First-principles data

Crystal	Space group	System	Method	Calculated lowest direct bandgap [eV]	expt.
CaMoO4	-	(001) film, about 8 Å thick	r2SCAN	3.717	-
ordered In0.5Al0.5P	Pmc2_1	-	PBEsol	1.592	In0.5Al0.5P (alloy, F-43m): smallest direct gap = 2.61 eV (film, 6e+17 carriers per cm³, p-type cladding layer in laser structure, photoreflectance)
ordered In0.5Al0.5P0.25As0.75	Cm	(010) slab, t_film = 10.3 Å	PBEsol	1.183	-
scheelite LaNbO4	-	(001) slab, t_film = 11.5 Å	PBE0@PBE	6.739	bulk LaNbO4 (monoclinic fergusonite, C2/c): band gap = 4.35 eV (powder, UV-vis diffuse reflectance)